DFT results

[r2SCAN] Sr3Mg2CdZn3Sb6 in Cm, #8: compression modulus = 44 GPa
[r²SCAN+rVV10] NbPo3 in Cmcm, #63: compression modulus = 41 GPa
[r2SCAN] Li2Ge2Te3 in R-3m, #166: compression modulus = 41 GPa
[r²SCAN+U] CsVO3 in Pbcm: compression modulus = 25 GPa [experiment: bulk modulus = 62.9 GPa (single crystal, isothermal, linear P-V fit, single-crystal XRD)]
[r2SCAN] Os2GeSi2 in Pbcn: compression modulus = 230 GPa
[r2SCAN] L12 Mg3In in Pm-3m, #221: compression modulus = 45 GPa
[r2SCAN] L12 Cu3Al: compression modulus = 152 GPa
[r2SCAN] PtAs2 in Pa-3: compression modulus = 153 GPa [experiment: bulk modulus = 224 GPa (cubic pyrite, powder, synchrotron X-ray diffraction in diamond anvil cell)]
[r2SCAN] NaLuF4 in P3, #143: compression modulus = 91 GPa
[r2SCAN] CsYFe4As4 in P4/mmm, #123: compression modulus = 53 GPa
[r2SCAN] Ti2NbB6 in P6/mmm: compression modulus = 272 GPa
[r2SCAN] Sr2AuScO4 in I4/mcm, #140: compression modulus = 95 GPa